DFT results

Compound	Symmetry	Case	Functional	Volume [Å^3/atom]	experiment
α-cesium chloride	#221	+1% biaxial strain in the (111) plane	revPBE+D3	39	unstrained CsCl (Pm-3m): volume 34.84 Å³/atom (diffraction)
GeZrO4	#115	-	optB86b-vdW	11	GeZrO4 (I41/a): volume 10.41 Å³/atom (diffraction)
B3N2P	#44	-0.8% uniaxial strain along [100]	DFT-LDA	7	-
AlB2-type hafnium diboride	-	at 8 GPa	MS2	9	HfB2 (P6/mmm) at ambient pressure: volume 9.90 Å³/atom (diffraction)